TlSe-type In0.5Ga0.5Te [#140] by HSE06 → theoretical widest DOS gap near the Fermi level E_F 0.234 eV, theoretical energy gap between occupied and unoccupied states 0.234 eV
ScNbO4 [#30] by AM05 → theoretical widest DOS gap near the Fermi level E_F 3.345 eV, theoretical energy gap between occupied and unoccupied states 3.345 eV [experiment: ScNbO4 (P2/c): optical gap 4.8 eV (from a fit with excitons, not a Tauc plot, at room temperature, by diffuse reflectance, on a powder)]
CoNiCu3Al5 [P4mm], (110) surface, 4.1 Å film by HSEsol (remark: doubtful) → E_vac − E_F 4.8 eV
Ta4PtNi (101) [#124], 7.8 Å thin film by r2SCAN → E_vac − E_F 4.4 eV
BaAu2SiSe4 [#23], neutral Si antisite on the Au site, 32-atom host supercell by DSH → theoretical energy gap between occupied and unoccupied states 1.044 eV, net magnetic moment of the simulation cell (spin only) 1 μB, maximum local spin moment 0.158 μB
cubic antiperovskite Sr3SnO, Y replacing Sr, 1 out of 21 by HSE06 → theoretical energy gap between occupied and unoccupied states 0.000 eV
KInTe2 [#140] by r2SCAN → C44 10.11 GPa, polycrystalline Poisson's ratio ν (Hill average) 0.240, longitudinal wave velocity of the polycrystalline aggregate 2.674 km s⁻¹, polycrystalline transverse sound velocity 1.564 km s⁻¹, Debye temperature from elastic wave velocities 157.5 K
NbRuGe (11-20) [#187], 8.5 Å thin film by PET-MAD-S 1.6 (machine-learned potential) → surface energy γ 2.4 J/m²
GaAl3PAs3 [#156] by SCAN0 → theoretical widest DOS gap near the Fermi level E_F 2.924 eV, theoretical energy gap between occupied and unoccupied states 2.924 eV
LiFeSiO4 [#7], Ni replacing Li, 1 out of 4 by HSE06 → theoretical widest DOS gap near the Fermi level E_F 1.798 eV, theoretical energy gap between occupied and unoccupied states 1.798 eV, net magnetic moment of the simulation cell (spin only) 21 μB, maximum local spin moment 4.014 μB
Fe2Rh3Cu [P-3m1] by HSE06 → electronic density of states near the Fermi level (within about 0.4 eV) 0.370 states/eV per atom, spin polarisation of the electronic states near the Fermi level -50.83 %, maximum local spin moment 3.634 μB
Sr6GeO8 [#225], In replacing Sr, 16.7% In doping by r2SCAN → average nearest-neighbor distance at the 6-coordinate dopant site 2.590 Å, volumetric strain based on volume per atom -0.041 %
CdHg2STe2 (100) [#36], 13.3 Å thin film by PET-OMat-S (machine-learned potential) → surface energy γ 0.1 J/m²
RbSbS2 [#2], neutral Sb self-interstitial, pure-element reservoirs, 32-atom supercell by PBEsol → energy of formation 1.9 eV
RhPt2Al3, (110) film, about 8 Å thick, with Ru for the outermost Al by PBEsol → electronic density of states near the Fermi level (within about 0.2 eV) 0.958 states/eV per atom, spin polarisation of the electronic states near the Fermi level -11.94 %, maximum local spin moment 1.301 μB
Ba3CaRh2O9 [#164], Al replacing Rh, 1 out of 4 by PBEsol → ΔE_sub -3.8 eV
CaLaNi4In2 [#25], neutral Ni antisite on the Ca site, pure-element reservoirs, 32-atom supercell by r2SCAN → energy of formation 2.3 eV
InAl4P2As3 (010) [#8], 6.0 Å thin film by r2SCAN+D3(BJ) (remark: doubtful: it includes the strain energy of another functional's geometry) → surface energy γ 1.0 J/m²
SrLaCoH6 [F-43m] by HSE06 → maximum local spin moment 1.430 μB
L12 Pt3Al, Li replacing Pt, 1 out of 24 by HSE06 (remark: doubtful: it includes the strain energy of another functional's geometry) → ΔE_sub -0.5 eV
BaZnBiSb [I4/mmm], (100) surface, 11.3 Å film by PBEsol → surface energy γ 0.6 J/m²
SrHfV2O8 [#164], neutral vanadium self-interstitial, pure-element reservoirs, 36-atom supercell by HSE06 (remark: doubtful: it includes the strain energy of another functional's geometry) → energy of formation -0.4 eV
MgLaYAg [P4mm], Zn substituting for Mg, 1 in 8 by PET-MAD-S 1.6 (machine-learned potential) → ΔE_sub -0.4 eV
BaMg9Al3 [#12], Cu replacing Mg (10-fold site), 1 out of 36 by r2SCAN (remark: doubtful) → electronic density of states near the Fermi level (within about 0.4 eV) 0.386 states/eV per atom